First-principles data

* CsIrS2 (P-3m1): GGA-PBE theoretical E_gap 1.25 eV
* Pb3BiCuSnTe6 (P63): GGA-PBEsol theoretical E_gap 0.08 eV
* AuInSnTe4 (I-4): HSE theoretical E_gap 0.71 eV
* RbSb3O4I2 (P1): HSE theoretical E_gap 3.28 eV
* K2AsP2 (Fmmm): HSE theoretical E_gap 1.15 eV
* PtGa (Pnma): GGA-PBEsol theoretical E_gap 0.00 eV; vs measured: PtGa (B20, P213): band gap 0 eV (a metal, no gap)
* RbAuBrCl2 (C2/m): HSE theoretical E_gap 1.13 eV
* Tl2SBr6 (Fm-3m): G0W0 with spin-orbit coupling theoretical E_gap 2.28 eV
* Rb2Na3(CN2)2(N3) (Fmmm): r²SCAN theoretical E_gap 3.42 eV
* Sr3Tl2H2 (I4/mmm): r²SCAN+rVV10 theoretical E_gap 0.00 eV
* CaGa2Br5Cl (P1): HSE theoretical E_gap 4.17 eV
* CeCl2F6 (C2/m): HSE theoretical E_gap 2.23 eV
* SrCa2(O2)3 (I4/mmm): HSE theoretical E_gap 4.83 eV
* PaO2Br (Cmcm): HSE theoretical E_gap 3.89 eV
* Mg3Hg2Cd (Pmma): r²SCAN theoretical E_gap 0.00 eV
* RbClF2 (R-3m): HSE theoretical E_gap 5.38 eV
* La3BS6 (Cmc21): HSE theoretical E_gap 2.72 eV
* LiTi2Zn2Al (P4/mmm): GGA-PBEsol theoretical E_gap 0.00 eV
* CrO2F2 (P-421m): HSE theoretical E_gap 4.31 eV
* KSbO2 (C2/c): HSE theoretical E_gap 2.82 eV
* CsYO2 (P63/mmc): HSE theoretical E_gap 4.24 eV
* BaFe2Se4 (I4/m): HSE theoretical E_gap 1.88 eV
* rock-salt RbH (Fm-3m): r²SCAN+rVV10 theoretical E_gap 3.24 eV; vs measured: band gap 4.91 eV (powder, optical transmission)
* CsNbO2F2 (P4/mmm): HSE theoretical E_gap 2.66 eV
* Na3Au3As2 (R-3m): HSE theoretical E_gap 0.12 eV
* trigonal SbI3: HSE theoretical E_gap 2.58 eV; vs measured: band gap 2.3 eV
* ordered Rb0.5K0.5LaTi2O6 (Amm2): HSE theoretical E_gap 3.52 eV
* chalcopyrite ZnSnAs2: HSE theoretical E_gap 0.70 eV; vs measured: band gap 0.7 eV (polycrystal, thermal gap from Arrhenius slope of high-temperature conductivity)
* ThAl2 (P63/mmc): r²SCAN theoretical E_gap 0.00 eV
* NaTaSi2O7·3H2O (P1): HSE theoretical E_gap 6.04 eV
* YPdGa2 (Cmcm): r²SCAN theoretical E_gap 0.00 eV
* RaSn(BO3)2 (R-3): DD-r²SCANH with spin-orbit coupling theoretical E_gap 7.46 eV